How well do first-principles methods describe zinc-blende AlP (F-43m)?

LO phonon. Calculations give 506 cm⁻¹ with r2SCANh, 477 cm⁻¹ with RPBE, 507 cm⁻¹ with PBE0, 472 cm⁻¹ with BLYP, 508 cm⁻¹ with revPBE+D3, 515 cm⁻¹ with r2SCAN0, 479 cm⁻¹ with revPBE, 497 cm⁻¹ with PBE+D3, 488 cm⁻¹ with DFT-PBEsol, 482 cm⁻¹ with DFT-PBE, 494 cm⁻¹ with DFT (LDA), 500 cm⁻¹ with DFT-r2SCAN, 496 cm⁻¹ with B3LYP and 505 cm⁻¹ with DFT-HSE06. Measurements give 62 meV, or 500 cm⁻¹ (listed as maximum phonon energy) and 62.1 meV, or 501 cm⁻¹ (zincblende).

Electronic dielectric constant. Calculations give 7.325 with DFT-r2SCAN, 7.36 with r2SCAN with independent particles and HSE06's gap, on the r2SCAN structure, 8.141 with DFT-PBE, 7.04 with r2SCAN with independent particles and G0W0's gap, on the r2SCAN structure, 8.321 with DFT-PBEsol, 8.114 with PBE+D3(BJ), 7.22 with DFT-HSE06, 8.33 with DFT (LDA), 7.11 with PBE0, 7.64 with r2SCAN with independent particles and r2SCAN's gap, on the r2SCAN structure, 7.36 with r2SCAN shifted to the HSE06 gap, 7.36 with an independent-particle absorption spectrum (r2SCAN, shifted to HSE06's gap), by independent particles, 8.142 with PBE+D4 and 7.316 with r2SCAN+D3(BJ)-ATM. In the lab it is 7.5 (sphalerite, derived from refractive index measurements) and 7.6 (zincblende, 300 K).

Melting point. Calculations give 2233 K with DFT-r2SCAN. In the lab it is 2550 °C, or 2823 K (cubic) and 2803 K (quoted from Berger).

TO phonon. Calculations give 452 cm⁻¹ with MS2, 434 cm⁻¹ with DFT-PBEsol, 422 cm⁻¹ with revPBE, 430 cm⁻¹ with BEEF-vdW, 439 cm⁻¹ with DFT-r2SCAN, 444 cm⁻¹ with PBE0, 435 cm⁻¹ with OFR2, 432 cm⁻¹ with vdW-DF3-opt2, 433 cm⁻¹ with AM05, 448 cm⁻¹ with HSEsol, 420 cm⁻¹ with RPBE, 443 cm⁻¹ with DFT-HSE06, 429 cm⁻¹ with optB88-vdW and 440 cm⁻¹ with DFT (LDA). Experiment gives 439 cm⁻¹ (sphalerite, 298 K).

Thermal expansion at 300 K. Calculations give 3.5 10⁻⁶/K with DFT-r2SCAN, 3.5 10⁻⁶/K with r2SCAN, quasi-harmonic to first order, 2.843 10⁻⁶/K with PET-OMAD-S (machine-learned potential), 2.889 10⁻⁶/K with DFT-PBEsol, 3.588 10⁻⁶/K with DFT-PBE and 2.735 10⁻⁶/K with DFT (LDA). Experiment gives 4.5 10⁻⁶/K (300 K).

Bulk modulus. Calculations give 93.1 GPa with HSEsol, 89.29 GPa with PBE+D4, 86.88 GPa with DFT-PBEsol, 96.8 GPa with HSE06+D3, 82.66 GPa with DFT-PBE, 87.65 GPa with PET-OMAD-S+D3(BJ) (machine-learned potential), 84.15 GPa with WC, 82.09 GPa with PET-MAD-S 1.6+D3(BJ) (machine-learned potential), 92.2 GPa with MS2, 86.5 GPa with revTPSS, 90 GPa with DFT-HSE06, 89.61 GPa with DFT (LDA), 90.9 GPa with PBE0 and 94.8 GPa with r2SCAN0. Experiment gives 95 GPa.

Direct gap. Calculations give 4.14 eV with GW (G0W0 from PBE), 3.91 eV with DFT-r2SCAN, 4.49 eV with GW (G0W0 from r2SCAN), 4.59 eV with B3LYP, on the r2SCAN structure, 3.21 eV with DFT (LDA), 4.33 eV with DD-RSH-CAM, on the r2SCAN structure, 4.14 eV with GW (G0W0 from PBEsol), 4.18 eV with mBJ, 3.98 eV with GW (G0W0 from LDA), 4.92 eV with PBE0, 3.09 eV with DFT-PBE, 3.59 eV with r2SCAN-L, 3.50 eV with revPBE+D3 and 4.16 eV with DFT-HSE06. In the lab it is 3.58 eV (smallest direct gap, zincblende, 300 K), 3.62 eV (smallest direct gap, zincblende, 300 K, excitonic gap, photoluminescence), 3.63 eV (smallest direct gap, zincblende, at zone centre, extrapolated to 0 K) and 3.6 eV (smallest direct gap, 298 K).

Static dielectric constant. Calculations give 10.48 with DFT (LDA), 9.46 with r2SCAN+D3(BJ), 10.41 with DFT-PBE, 9.45 with r2SCAN+D4, 9.493 with DFT-r2SCAN, 8.94 with r2SCAN0, 9.99 with revPBE+D3, 9.36 with DFT-HSE06, 9.25 with PBE0, 10.16 with RPBE+D3, 10.52 with DFT-PBEsol, 9.21 with HSE06+D3, 10.23 with PBE+D3 and 10.3 with RPBE. In the lab it is 9.8 (300 K) and 9.9 (zincblende).

Lattice thermal conductivity at 300 K. Calculations give 106.6 W/(m K) with Boltzmann equation in r2SCAN, 95.29 W/(m K) with PET-OMat-S+D3(BJ) (machine-learned potential), 91.4 W/(m K) with PET-OMat-S (machine-learned potential), 85.9 W/(m K) with DFT-PBEsol, 107.1 W/(m K) with DFT-r2SCAN, 89 W/(m K) with PET-OMAD-S+D3(BJ) (machine-learned potential), 105.7 W/(m K) with Boltzmann equation in r2SCAN+rVV10, 111.5 W/(m K) with Boltzmann equation in the hybrid HSE06+D3, by the Boltzmann equation in HSE06, 121 W/(m K) with PET-MAD-S 1.6+D3(BJ) (machine-learned potential), 85.78 W/(m K) with PET-OMAD-S (machine-learned potential), 116 W/(m K) with PET-MAD-S 1.6 (machine-learned potential), 106.1 W/(m K) with Boltzmann equation in the hybrid HSE06, by the Boltzmann equation in HSE06 and 37.3 W/(m K) with Slack's formula on r2SCAN+rVV10's elastic constants. Measurements give 0.9 W/(cm K), or 90 W/(m K) (thermal conductivity, 300 K) and 92 W/(m K) (thermal conductivity, cubic).

Band gap. Calculations give 2.30 eV with GW (G0W0 from PBEsol), 2.51 eV with DD-RSH-CAM, on the r2SCAN structure, 1.93 eV with DFT-r2SCAN, 2.85 eV with GW (G0W0 from HSE06), 2.42 eV with mBJ, 3.05 eV with PBE0, 2.65 eV with GW (G0W0 from r2SCAN), 1.58 eV with vdW-DF3-opt2, 2.40 eV with GW (G0W0 from LDA), 2.34 eV with GW (G0W0 from PBE), 1.68 eV with RPBE+D3, 2.31 eV with DFT-HSE06, 1.58 eV with PW91+SOC and 1.45 eV with DFT-PBEsol. In the lab it is 2.45 eV (300 K, indirect) and 2.42 eV (zincblende, 300 K, indirect).